Computed values

## HgGeH₆ (space group Fm3̄m, No. 225)
r2SCAN+D3(BJ) results
atomic volume: 12 Å³/atom

## MgHf₄N₅ (magnesium hafnium nitride) (space group I4/m, No. 87)
r²SCAN results
atomic volume: 11 Å³/atom

## SrRuFeO6 (space group P312)
MACE-MPA-0 (machine-learned potential) results
atomic volume: 14 Å³/atom

## Pb₃SeTe₂ (space group P3̄m1, No. 164)
SOGGA results
atomic volume: 31 Å³/atom

## intermetallic UGa (space group Cmmm, No. 65), relaxed from Cmmm
MACE-MPA-0 (machine-learned potential) results
atomic volume: 20 Å³/atom
experiment: UGa (Cmcm): volume 21.03 Å³/atom (diffraction)

## Cu6TiWSe8 (space group F-43m)
r²SCAN results
atomic volume: 22 Å³/atom

## Ta3Mo2Rh (space group P4/mmm)
SevenNet-l3i5 (machine-learned potential) results
atomic volume: 17 Å³/atom

## Ga₂Al₄P₅As (space group P3m1, No. 156), biaxially strained by -3% in the (0001) plane
GFN1-xTB (tight binding) results
atomic volume: 21 Å³/atom

## NbSnPtS6 (space group P3m1)
rev-vdW-DF2 results
atomic volume: 20 Å³/atom

## Pb2Sn2SeS3 (space group Cmmm), +0.5% uniaxial strain along [001]
r2SCAN+rVV10+SOC results
atomic volume: 26 Å³/atom

## ordered Hf₀.₅Zr₀.₅N (space group C2/m, No. 12), biaxially strained by +0.5% in the (001) plane
GGA-PBEsol results
atomic volume: 12 Å³/atom

## intermetallic Mg₄LaAl₃ (space group P4/mmm, No. 123), biaxially strained by -3% in the (100) plane
GGA-PBEsol results
atomic volume: 23 Å³/atom

## titanium disulfide (TiS₂) (space group P6₃/mmc, No. 194)
LDA results
atomic volume: 18 Å³/atom
experiment: TiS2 (C2/m): volume 39.12 Å³/atom (diffraction)

## LuBiAl₂O₆ (lutetium bismuth aluminum oxide) (space group P4/mmm, No. 123)
r²SCAN results
atomic volume: 10 Å³/atom

## intermetallic Nb₅WCo₄ (space group P4/mmm, No. 123)
GGA-PBEsol results
atomic volume: 14 Å³/atom

## VCr2InB4 (space group Pmmm)
GGA-PBEsol results
atomic volume: 9 Å³/atom